* Zn5S4Te in I-4m2, #119: PET-MAD-S 1.6 (machine-learned potential) formation enthalpy -0.90 eV atom⁻¹
* hafnium germanate in Pc, #7: SevenNet-0+D3(BJ) (machine-learned potential) formation enthalpy -2.68 eV atom⁻¹
* LaY4N5 in R-3m: PET-MAD-S 1.6 (machine-learned potential) formation enthalpy -1.91 eV atom⁻¹
* Fe2CoNi in P2/m, #10: AM05 (remark: doubtful: it includes the strain energy of another functional's geometry) formation enthalpy 0.05 eV atom⁻¹
* MoW3 in Ama2, #40: DFT-PBE formation enthalpy 0.08 eV atom⁻¹
* VSeTe, nanosheet: DFT-PBE formation enthalpy -0.50 eV atom⁻¹
* PtCoNi6 in P4/mmm, #123: DFT-PBE formation enthalpy -0.03 eV atom⁻¹
* ZrSSe in P3m1, #156: rev-vdW-DF2 formation enthalpy -1.54 eV atom⁻¹
* InGaAsCl in R3m, #160: DFT-r2SCAN (remark: doubtful: it includes the strain energy of another functional's geometry) formation enthalpy -0.46 eV atom⁻¹
* CdSnO2 in P4mm, #99: DFT (LDA) (remark: doubtful: it includes the strain energy of another functional's geometry) formation enthalpy -1.18 eV atom⁻¹
* MgCd2ZnS4 in P3m1, #156: PET-MAD-S 1.6 (machine-learned potential) formation enthalpy -1.07 eV atom⁻¹
* CsBiO2 in R-3m, #166: DFT-PBEsol (remark: doubtful: it includes the strain energy of another functional's geometry) formation enthalpy -1.24 eV atom⁻¹
* Ge7Si5 in P3m1: DFT (LDA) (remark: doubtful: it includes the strain energy of another functional's geometry) formation enthalpy 0.04 eV atom⁻¹
* Cd5Zn2SSe6 in R3m: r²SCAN+D4 (remark: doubtful: it includes the strain energy of another functional's geometry) formation enthalpy -0.75 eV atom⁻¹
* FeCoB2 in P2_1/m, #11: PET-OMat-S (machine-learned potential) formation enthalpy -0.36 eV atom⁻¹
* NiFe in P4mm, #99: DFT-r2SCAN (remark: doubtful: it includes the strain energy of another functional's geometry) formation enthalpy -0.07 eV atom⁻¹
* LaLu3S4 in Pm-3m, #221: DFT-PBE formation enthalpy -1.83 eV atom⁻¹
* Hf2ZrGeO8 in Pmm2: DFT-PBEsol formation enthalpy -3.01 eV atom⁻¹
* HfZr2TiN2 in Amm2, #38: SevenNet-l3i5 (machine-learned potential) formation enthalpy -1.27 eV atom⁻¹
* YAl2N3 in Cm, #8: PET-MAD-S 1.6 (machine-learned potential) formation enthalpy -1.53 eV atom⁻¹
* zinc-blende CdS in F-43m: PBE+D3 formation enthalpy -0.73 eV atom⁻¹ [measured: formation enthalpy = -148 kJ/mol (give or take 0.022, at 298 K, by oxide melt solution calorimetry)]
* W2Cr5N7 in P-6m2, #187: DFT-r2SCAN formation enthalpy -0.37 eV atom⁻¹
* Pb2SrTi3O9 in Amm2, #38: DFT-r2SCAN formation enthalpy -2.88 eV atom⁻¹
* Tl3NbS2Se2 in Fmm2: PET-MAD-S 1.6 (machine-learned potential) formation enthalpy -0.79 eV atom⁻¹
* SnZnTe2 in R-3m, #166: PET-OMAD-S (machine-learned potential) formation enthalpy -0.23 eV atom⁻¹
* Be2RuPt in P4/mmm, #123: PET-OMAD-S (machine-learned potential) formation enthalpy -0.49 eV atom⁻¹
* TaW2MoN4 in Amm2, #38: DFT-r2SCAN formation enthalpy -0.55 eV atom⁻¹
* GeSiS4 in I-4, #82: DFT (LDA) formation enthalpy -0.58 eV atom⁻¹
* NiPtAg2Co4 in P4/mmm, #123: PET-OMat-S (machine-learned potential) formation enthalpy 0.34 eV atom⁻¹
* MgLaInO4 in I4mm, #107: DFT-PBEsol formation enthalpy -2.40 eV atom⁻¹
* Ru2Ni2SiGe3 in Pm, #6: DFT-PBEsol formation enthalpy -0.42 eV atom⁻¹
* Ti2GaAl in Pmm2, #25: PET-OMat-S (machine-learned potential) formation enthalpy -0.44 eV atom⁻¹